Computed values

| Crystal | Symmetry | System | Theory | Remark | Result | observed |
|---|---|---|---|---|---|---|
| bismuth(III) telluride (Bi2Te3) | #166 | - | LDA | - | atomic volume 33 A^3/atom | volume 33.87 Å³/atom (diffraction) |
| Ti3CN2 | #164 | +0.8% biaxial strain in the (0001) plane | MACE-MPA-0 (machine-learned potential) | - | atomic volume 10 A^3/atom | - |
| PbSi3C2Ge2 | Cmm2 | -3% uniaxial strain along [001], other dimensions held | GFN1-xTB (tight binding) | - | density of states N(E) averaged over approximately E_F ± 0.2 eV 0.262 states/eV per atom; strain energy per atom 8.128 meV per atom; uniaxial stress σ (positive in tension) -5.045 GPa | - |
| EuNi9Sn2 | #127 | - | PBE+U | - | atomic volume 14 A^3/atom | - |
| Mn4PbO8 | #12 | - | PBE+U | - | formation enthalpy -1.7 eV per atom | - |
| AgAu3O2 | R-3m | - | PBEsol | without LO-TO splitting | maximum zone-center phonon frequency (no LO-TO splitting) 559 1/cm | - |
| platinum silicide (PtSi) | #221 | - | PBE | - | bulk modulus B_0 182 GPa | - |
| Bi3SbSe6 | - | sheet | PBEsol | - | ionisation energy 5.8 eV | - |
| CdZnS2 | P3m1 | +1.5% biaxial strain in the (0001) plane | PBE | - | a 4.068 angstrom; length of lattice vector c 13.12 angstrom; calculated density 4.271 g/cm^3; average nearest-neighbor distance 2.436 angstrom; minimum first-shell coordination distance d_min of S 2.354 angstrom; d_max from S to its first coordination shell 2.563 angstrom | - |
| Ta3NbN4O4 | #8 | -3% biaxial strain in the (100) plane | GLLB-SC | doubtful | harmonic average of the effective mass of holes over crystal directions 1.368 mₑ | - |
| ScY2AlN4 | Cmmm | - | PET-OMAD-S (machine-learned potential) | - | bulk modulus B_0 172 GPa | - |
| indium monosulfide (InS) | - | 2D sheet, -1.6% uniaxial strain in its plane, at right angles to a shortest lattice vector | r2SCAN+D4 | - | conduction band minimum below the vacuum level 4.4 eV | - |
| WMo3Te8 | P-6m2 | +1.2% biaxial strain in the (0001) plane | rev-vdW-DF2 | - | a 3.577 angstrom; length of lattice vector c 27.98 angstrom; calculated density 7.996 g/cm^3; average nearest-neighbor distance 2.741 angstrom; minimum first-shell coordination distance d_min of W 2.744 angstrom; d_max from W to its first coordination shell 2.744 angstrom | - |
| Ga2BSbAs2 | #156 | - | r²SCAN | - | formation enthalpy -0.2 eV per atom | - |
| Si2CN4 | #41 | -2.4% biaxial strain in the (001) plane | PBEsol | - | d_max from Si to its first coordination shell 1.732 angstrom; strain along the (001) plane normal 0.183 % | - |
| Sb2Te2S | #160 | - | r2SCAN+rVV10 | - | formation enthalpy -0.2 eV per atom | - |
| C15 TaCo2 | #227 | - | PBE | - | magnetic moment per atom 0.2 μB/atom | - |
| TiMo2SiC4 | P3m1 | P3m1 order with 10% unlike pairs | PBEsol | - | density of states N(E) averaged over approximately E_F ± 0.4 eV 0.468 states/eV per atom; total energy with respect to the P3m1 configuration with 20% unlike-atom pairs 27.50 meV per atom | - |
| SrV3O8 | #11 | - | PBE+U | - | magnetic moment per atom 0.1 μB/atom | - |
| Cr4Os2B | #227 | - | PBE | - | magnetic moment per atom 0.0 μB/atom | - |
| TiSn3S8 | R-3m | on the lattice of HfSn3S8 | PBE | - | softest optical mode frequency at q = 0 (negative if unstable) -85.00 1/cm | - |
| Sr2HfSnO6 | #87 | - | PBE | doubtful | harmonic average of the effective mass of holes over crystal directions 2.100 mₑ | - |
| Co2PdMn | #11 | - | MACE-MPA-0 (machine-learned potential) | - | atomic volume 13 A^3/atom | - |
| beta-Si3N4 | P63/m | - | non-SCC DFTB (tight binding) | - | softest optical mode frequency at q = 0 (negative if unstable) 133.0 1/cm | - |
| CdZnSSe | #156 | -2.4% biaxial strain in the (0001) plane | Stillinger-Weber (force field) | without LO-TO splitting | maximum zone-center phonon frequency (no LO-TO splitting) 434 1/cm | - |
| Mn3SnN | #166 | at 16 GPa | PBE | - | ΔV/V_0 -12.92 % | - |
| LaNdO3 | #156 | -0.5% biaxial strain in the (0001) plane | PBE | - | atomic volume 16 A^3/atom | - |
| Ge2V2O5 | P-3m1 | - | LDA | - | calculated band gap E_g 0.0 eV | - |
| InGaAl2N4 | #8 | +2.4% uniaxial strain along [010] | HSE06@PBE | - | calculated minimum direct band gap 3.045 eV | - |
| Ag2Se | Pn-3m | at 1 GPa | PBE0@PBE | - | calculated band gap E_g 3.4 eV | Ag2Se (phase not stated) at ambient pressure: band gap 0.15 eV (298 K, direct) |
| Mg6O5S | P2/m | - | MACE-MPA-0 (machine-learned potential) | - | softest optical mode frequency at q = 0 (negative if unstable) 105.5 1/cm | - |
| ZnHgSeTe | #25 | -1% biaxial strain in the (100) plane | Stillinger-Weber (force field) | without LO-TO splitting | maximum zone-center phonon frequency (no LO-TO splitting) 303 1/cm | - |